First-principles data

With PBEsol, we obtain for Na2AuCoO4 in Pm (+2% biaxial strain in the (100) plane, other dimensions held) a largest local magnetic moment (spin contribution) of 1.499 μ_B, a total energy per atom referenced to zero strain of 2.821 meV/atom and a mean in-plane normal stress in the tension-positive convention of 1.833 GPa.

In the lab, CsIn3 (I-4m2) shows a volume of 34.77 Å³/atom (diffraction). Calculations on CsIn3 in I-4m2, no. 119 with PBEsol yield an atomic volume of 34.3 Å3/atom.

Calculations on delafossite PdCoO2 in R-3m, no. 166 (uniaxial [0001] strain of -1%) with PBEsol+U yield an atomic volume of 10.1 Å3/atom.

With LAK, we obtain for CdNb2O6 in C2/m, no. 12 a threshold energy for strong absorption (10 per micrometer) of 4.619 eV, a reflectance (589 nm) of 14.43 %, a refractive index at 589 nm of 2.225, an Im(ñ) at 589 nm of 0.000, a refractive index at 193 nm of 2.112 and an Im(ñ) at 193 nm of 1.481.

With PBEsol, we obtain for CuMnPO5 in P-1, no. 2 a net magnetization of 0.12 Bohr magnetons per atom.

With mTASK, we obtain for Cu2CdSiS2Se2 in C2, no. 5 a computed band gap Eg of 1.84 eV.

Calculations on MnAu2Sn in Fm-3m, no. 225 (uniaxial [111] strain of -0.75%) with PBEsol yield a net magnetization of 1.04 Bohr magnetons per atom.

With LDA, we obtain for La2AgAuIn4 in Amm2 (remark: doubtful: it includes the strain energy of another functional's geometry) a formation energy from the elements of -0.54 eV atom⁻¹.

With HLE16, we obtain for HfZr3S3Se5 in Cm, no. 8 a computed Eg^dir of 0.866 eV.

With rev-vdW-DF2, we obtain for CdI2-type SiS2 in P-3m1 (at 2 GPa) a CBM effective mass of 0.35 mₑ.

With r2SCAN, we obtain for Na2AlH5 in P4/mmm, no. 123 (+1.2% (110) biaxial strain) a CBM effective mass of 0.45 mₑ.

With vdW-DF3-opt1, we obtain for CaPdCu in Imma a mean density of states in a window of roughly ±0.2 eV centred on EF of 0.297 states/eV per atom.

Calculations on Li4Ba2SrCaP4 in C2/m, no. 12 with PET-OMat-S (machine-learned potential) yield an atomic volume of 23.2 Å3/atom.

With PBEsol+SOC, we obtain for URh5Al2 in I4/mmm, no. 139 a mean density of states in a window of roughly ±0.2 eV centred on EF of 0.881 states/eV per atom.

Calculations on NbMoPtAl5 in Pmm2 with PET-OMAD-S (machine-learned potential) (remark: without LO-TO splitting) yield a highest phonon wavenumber at q = 0 (without LO–TO splitting) of 375 cm-1.

With PBEsol, we obtain for NbNi3 in Pmmn a Debye temperature ΘD from the average sound velocity of 447.1 K.